Computed values

ε-Cu3Sn (space group Pmmn), +1.6% biaxial strain in the (001) plane; r²SCAN; frequency of the lowest Γ-point optical mode (negative values denote imaginary frequencies) 92.04 cm^-1
silver zirconium fluoride (Ag3ZrF7) (space group Cm); SevenNet-0 (machine-learned potential); frequency of the lowest Γ-point optical mode (negative values denote imaginary frequencies) 24.26 cm^-1
elpasolite Cs2LiYCl6 (space group Fm-3m); PBEsol; cell volume per atom 27.8 Å³ per atom [experimental value: volume 28.82 Å³/atom (diffraction)]
zinc gallium hafnium nitride (ZnGa2HfN4) (space group I-42m); PBEsol; low-frequency dielectric constant 11.5
Ga4AlBN6 (space group R3), -2% uniaxial strain parallel to [0001]; PBEsol (remark: without LO-TO splitting); highest Γ-point phonon frequency 801 cm^-1
Lu2PdZnO6 (space group R-3); PBEsol; cell volume per atom 11.6 Å³ per atom
Y-Cu-Al compound YCuAl (space group P-62m); r²SCAN; phonon-induced electrical resistivity parallel to the basal plane at 300 K 38.98 μΩ·cm; phonon-induced electrical resistivity in the c direction at 300 K 15.12 μΩ·cm; λ 0.305; electron mean free path at 300 K 7.293 nm
lithium silver chloride (Li3AgCl4) (space group I-42m); HSE06; frequency of the lowest Γ-point optical mode (negative values denote imaginary frequencies) 59.29 cm^-1
Ta-Ru-Co-Mg compound TaRuCoMg (space group F-43m), in the TaRuCoZn lattice; r²SCAN (remark: doubtful); bulk resistivity × MFP, directional mean 75.53 10⁻¹⁶ Ω m²
MgLa2Al (space group Fm-3m); LDA; bulk modulus 47 GPa
Hf3S3Se2Te (space group P3m1); rVV10 (remark: without LO-TO splitting); highest Γ-point phonon frequency 303 cm^-1
Nb-Mo-Ru compound Nb2MoRu (space group P4/mmm); vdW-DF-cx; cell volume per atom 16.0 Å³ per atom
rock-salt CdS (space group Fm-3m), +0.5% uniaxial strain parallel to [111]; MS-B86bl; strain energy 0.083 meV per atom; uniaxial normal stress (compression negative) 0.457 GPa
lanthanum gallium cobalt oxide (La2GaCoO6) (space group R-3), in the La2InGaO6 lattice; PBEsol+SOC; net spin moment 0.34 Bohr magnetons per atom
tungsten silicide (WSi) (space group P213); PBEsol; Poisson's ratio (Hill) 0.259; polycrystalline longitudinal sound velocity 6.000 km/s; polycrystalline transverse sound velocity 3.424 km/s; Debye temperature derived from elastic moduli 467.3 K
Hf5Al2 (space group C2/m), at 6 GPa; PBEsol; cell volume per atom 18.7 Å³ per atom
beta-cristobalite SiO2 (space group I-42d), +1% uniaxial strain parallel to [110]; HSE06+BSE; binding energy E_bind of the lowest momentum-direct exciton 1.318 eV; refractive index n at 589 nm with electron-hole interaction 1.532 [experimental value: unstrained SiO2 (amorphous, silica glass): refractive index 1.459 (fibre); unstrained SiO2 (α-quartz, P3121): exciton binding energy 0.6 eV (single crystal, approximate, absorption edge minus first exciton peak)]
ordered In0.5Ga0.5Y2Sb3 (space group Cm); r²SCAN+SOC; density of electronic states g(E) within roughly 0.4 eV on either side of the Fermi level 0.180 states/eV per atom
montroydite (HgO) (space group Pnma), (001)-plane biaxial strain: -2%; HSE06+D3; longest center-to-vertex distance in the Hg coordination polyhedron 2.033 angstrom; perpendicular strain ε⊥ along the (001) normal 1.971 %
Y-Hf-Zn compound YHfZn2 (space group P4/mmm); PBEsol; bulk modulus 92 GPa
Y2C3N6 (space group C2/m), (001) biaxial strain, ε∥ = -4.5%, ε⊥ = 0; r²SCAN; frequency of the lowest Γ-point optical mode (negative values denote imaginary frequencies) 119.1 cm^-1
ordered Ca2Pd2Mg0.5Zn0.5 (space group C2/m); SOGGA; cell volume per atom 21.3 Å³ per atom
cubic CaSiO3 perovskite (space group Pm-3m), -1% uniaxial strain parallel to [001]; HSE06; cell volume per atom 9.0 Å³ per atom [experimental value: unstrained CaSiO3 (P-1): volume 12.18 Å³/atom (diffraction)]
ordered Si0.5Ge0.125Sn0.375 (space group R3m), (0001)-plane biaxial strain: -2%; HSE06; theoretical energy gap 0.00 eV